Computed values

ZrSnS4 [P-4m2]; DFT (PBEsol); lattice constant a 4.350 Å; lattice constant c 6.669 Å; density 4.450 g/cm³; mean distance to the nearest neighbour 2.511 Å; shortest distance from Sn to its first shell of neighbours 2.544 Å; longest distance from Sn to its first shell of neighbours 2.544 Å
LaFe4Sb12 [Im-3]; DFT (PBEsol); density of states within about 0.4 eV of the Fermi level 0.356 states/eV per atom; spin polarisation near the Fermi level -35.79 %; largest spin moment on one atom 0.259 μB
HfTi5N6 [C2/m], +1.6% biaxial strain in the (010) plane, other dimensions held; RPBE; density of states within about 0.4 eV of the Fermi level 0.460 states/eV per atom; energy relative to the unstrained cell 9.531 meV/atom; mean in-plane stress, positive in tension 8.883 GPa
4H-zinc(II) sulfide, (0001) biaxial strain, ε = +2.4%; Stillinger-Weber (force field); volume 20.2 Å³/atom; vs measured: unstrained ZnS (4-layer polytype, P63mc): volume 19.81 Å³/atom (diffraction)
BaCaAu2Si2 [Pmm2]; DFT (PBE) (remark: doubtful: it includes the strain energy of another functional's geometry); formation energy -0.57 eV/atom
Sb4SeTe5 [C2/m], -1.5% uniaxial strain along [100], other dimensions held; DFT-LDA; mean distance to the nearest neighbour 2.987 Å; shortest distance from Te to its first shell of neighbours 2.972 Å; longest distance from Te to its first shell of neighbours 3.087 Å
Ca2Cu2VO5 [Cmmm]; PBE+U; largest spin moment on one atom 1.580 μB
ZrWSn2Se4S4 [C2/m], ε_biax = +1.5% in the (100) plane, all other strains zero; MS2; calculated band gap 0.00 eV